Computed values

crystal; symmetry; measured; method; remark; result
ordered MnAs0.5P0.5; R3m, rhombohedral; -; r2SCAN; the magnetic order is undecided; "largest site-resolved magnetic moment 3.69 Bohr magnetons; spontaneous magnetization 0.00 T; magnitude of the spin polarization at the Fermi level 0.0 %; ferromagnetic stabilization energy relative to the lowest competing magnetic order -1 meV per magnetic atom"
strontium zinc oxide (Sr2ZnO3); P4_2/mcm, tetragonal; -; r2SCAN; -; "ρ 4.71 g/cc; E_coh 4.45 eV per atom"
LaMnSiF; P4/nbm, tetragonal; -; r2SCAN; -; net magnetization 0.00 μB per atom
intermetallic Mn6Co4Al5; I4/mmm, tetragonal; -; r2SCAN; -; heat of formation -0.32 eV per atom
iron fluoride (FeF3); P6_322, hexagonal; -; r2SCAN+U; -; net magnetization 0.00 μB per atom
half-Heusler MnNiAs; -; -; PBE; -; heat of formation -0.21 eV per atom
sodium manganese gallium oxide (NaMn2GaO4); I-42m, tetragonal; -; r2SCAN; -; "misfit strain for the best symmetry-preserving match to Ni(001) 1.1 %; MCIA on the nickel (001) substrate for mismatch up to 2% 24 Å²; misfit strain for the best simple symmetry-preserving match to Ni(001) 1.1 %; misfit strain for the best simple lattice match to Ni(001) 1.1 %"
rocksalt LiCl; Fm-3m, cubic; volume = 17.00 Å³/atom (diffraction); r2SCAN; -; volume 16.7 Å3/atom